Simulation summary

Ga3B4P7 (space group I-4m2) by HSE06 → lattice constant a 3.438 Å, lattice constant c 35.53 Å, density 3.711 g/cm³, mean distance to the nearest neighbour 2.087 Å, shortest distance from P to its first shell of neighbours 2.030 Å, longest distance from P to its first shell of neighbours 2.290 Å
ScPt7 (space group Fm-3m) by r2SCAN → lattice constant a 7.922 Å, density 18.84 g/cm³, mean distance to the nearest neighbour 2.801 Å
HfSn3S6Se2 (space group C2/m) by r2SCAN → lattice constant a 12.82 Å, lattice constant b 7.512 Å, lattice constant c 7.395 Å, density 5.000 g/cm³, mean distance to the nearest neighbour 2.591 Å, β of the conventional cell 124.4 °
GaAl2P2Sb (space group I-4m2), +3% biaxial strain in the (001) plane by r2SCAN → lattice constant a 4.147 Å, lattice constant c 16.65 Å, density 3.564 g/cm³, mean distance to the nearest neighbour 2.464 Å, shortest distance from P to its first shell of neighbours 2.431 Å, longest distance from P to its first shell of neighbours 2.440 Å
Ti2TaW3 (space group P3m1) by r2SCAN → lattice constant a 4.504 Å, lattice constant c 5.580 Å, density 14.03 g/cm³, mean distance to the nearest neighbour 2.738 Å
CaRh2GaSi (space group I4mm), at 15 GPa by r2SCAN → lattice constant a 4.027 Å, lattice constant c 9.676 Å, density 7.275 g/cm³, mean distance to the nearest neighbour 2.469 Å, shortest distance from Rh to its first shell of neighbours 2.290 Å, longest distance from Rh to its first shell of neighbours 2.417 Å
ordered MgS0.2Se0.2Te0.6 (space group R3m), +1.6% uniaxial strain along [0001] by r2SCAN → lattice constant a 4.358 Å, lattice constant c 54.79 Å, density 3.401 g/cm³, mean distance to the nearest neighbour 2.634 Å, shortest distance from S to its first shell of neighbours 2.459 Å, longest distance from S to its first shell of neighbours 2.602 Å
CaCu2Sn2 (space group C2/m) by PBEsol → lattice constant a 10.82 Å, lattice constant b 4.184 Å, lattice constant c 4.796 Å, density 6.502 g/cm³, mean distance to the nearest neighbour 2.653 Å, β of the conventional cell 107.8 ° [experimental value: a = 10.943, b = 4.222, c = 4.834 Å (diffraction, on the paper's own axes)]
ordered Ge0.5Si0.5C (space group P-6m2) by r2SCAN+D3(BJ) → lattice constant a 3.147 Å, lattice constant c 6.986 Å, density 3.457 g/cm³, mean distance to the nearest neighbour 1.817 Å, shortest distance from Si to its first shell of neighbours 1.817 Å, longest distance from Si to its first shell of neighbours 1.817 Å
Ga2Se2Te (space group I4_1md) by HSE06 → lattice constant a 7.359 Å, lattice constant c 10.90 Å, density 4.781 g/cm³, mean distance to the nearest neighbour 2.458 Å, shortest distance from Se to its first shell of neighbours 2.430 Å, longest distance from Se to its first shell of neighbours 2.477 Å [experimental value: a = 7.261, c = 10.72 Å (diffraction)]
PtNi4 (space group I4/m) by r2SCAN → lattice constant a 5.677 Å, lattice constant c 3.601 Å, density 12.30 g/cm³, mean distance to the nearest neighbour 2.483 Å, shortest distance from Pt to its first shell of neighbours 2.546 Å, longest distance from Pt to its first shell of neighbours 2.557 Å
Ac2NOCl (space group I-4m2) by r2SCAN → lattice constant a 4.235 Å, lattice constant c 13.47 Å, density 7.144 g/cm³, mean distance to the nearest neighbour 2.688 Å, mean distance from Cl to its 22 nearest neighbours 3.975 Å
ordered PbS0.5Se0.25Te0.25 (space group I-4m2), at 1.5 GPa by r2SCAN → lattice constant a 6.142 Å, lattice constant c 12.20 Å, density 7.936 g/cm³, mean distance to the nearest neighbour 2.961 Å
pyrite-type SiN2 by r2SCAN → lattice constant a 4.440 Å, density 4.257 g/cm³, mean distance to the nearest neighbour 1.612 Å, shortest distance from N to its first shell of neighbours 1.472 Å, longest distance from N to its first shell of neighbours 1.472 Å [experimental value: a = 4.437 Å]
ordered YSb0.2P0.8 (space group Immm) by r2SCAN → lattice constant a 4.070 Å, lattice constant b 5.818 Å, lattice constant c 20.52 Å, density 4.716 g/cm³, mean distance to the nearest neighbour 2.843 Å, shortest distance from P to its first shell of neighbours 2.803 Å
NbOCl2Br (space group C2/m), at 4 GPa by r2SCAN+D3(BJ) → lattice constant a 12.07 Å, lattice constant b 3.763 Å, lattice constant c 10.55 Å, density 4.140 g/cm³, mean distance to the nearest neighbour 2.201 Å, shortest distance from O to its first shell of neighbours 1.898 Å